First-principles data

| Formula | Space group | System | Theory | Remark | Result | experiment |
|---|---|---|---|---|---|---|
| TiV2NbSi4 | Pmm2, no. 25 | - | WC | - | near-Fermi-level density of states (DOS, window half-width ≈ 0.2 eV) 0.566 states/eV per atom | - |
| Ga2NAs | P3m1 | - | DFT-PBEsol | - | softest optical mode frequency at q = 0 (negative if unstable) 71.30 cm^-1 | - |
| ordered AgIn0.5Ga0.5S2 | I-4, no. 82 | -0.8% uniaxial strain along [001] | PET-OMat-S (machine-learned potential) | - | energy relative to the unstrained structure 0.113 meV atom⁻¹; axial stress under uniaxial loading (tensile positive) -0.190 GPa | - |
| ordered InP0.5As0.5 | P3m1, no. 156 | - | GFN1-xTB (tight binding) | - | V/N 27.2 Å³/atom | - |
| AlBi2FeO6 | R3, no. 146 | - | rSCAN | - | highest spin moment of any atom 4.087 μ_B | - |
| ordered Zr0.25Hf0.75O2 | Cmmm, no. 65 | on the lattice of ZrTi3O8 | DFT-PBE | - | calculated electronic band gap 4.13 eV | - |
| TiNbSi2 | Immm | - | LAK | - | near-Fermi-level density of states (DOS, window half-width ≈ 0.2 eV) 0.414 states/eV per atom; mean magnitude of the group velocity on the Fermi surface 6.025 10⁵ m/s | - |
| YbSi | Cmcm, no. 63 | - | DFT (r2SCAN) | doubtful | mean magnitude of the group velocity on the Fermi surface 3.873 10⁵ m/s | - |
| Cd3Ga2SiO8 | Cm, no. 8 | - | DFT-PBE | - | formation energy from the elements -1.50 eV per atom | - |
| calcite-type GaBO3 | R-3c | - | SevenNet-l3i5 (machine-learned potential) | - | V/N 8.9 Å³/atom | volume 8.53 Å³/atom (100 K, diffraction) |
| L10 NiPd | - | - | DFT (r2SCAN) | - | calculated electronic band gap 0.00 eV | - |
| Al2CO | P-6m2 | - | SevenNet-l3i5 (machine-learned potential) | - | formation energy from the elements -1.23 eV per atom | - |
| cubic CsPbF3 | Pm-3m | - | DFT-PBE | - | calculated minimum vertical band gap 2.948 eV | - |
| Sr2NbTiO6 | P4/mmm, no. 123 | - | MACE-MPA-0 (machine-learned potential) | - | Voigt–Reuss–Hill shear modulus 90.19 GPa; Hill-averaged Young's modulus 230.5 GPa; elastic stiffness constant C11 331.1 GPa; elastic stiffness constant C12 92.76 GPa; elastic stiffness constant C13 97.52 GPa; elastic stiffness constant C33 318.7 GPa | - |
| In2GaAs3 | P3m1, no. 156 | on the lattice of In2GaP3 | DFT-PBEsol | - | average distance from each atom to its closest neighbor 2.453 Å; average distance from the As site to its 4 nearest neighbors 2.486 Å | - |
| AgBr | - | sheet | PBEsol+SOC | - | IP 6.21 eV | - |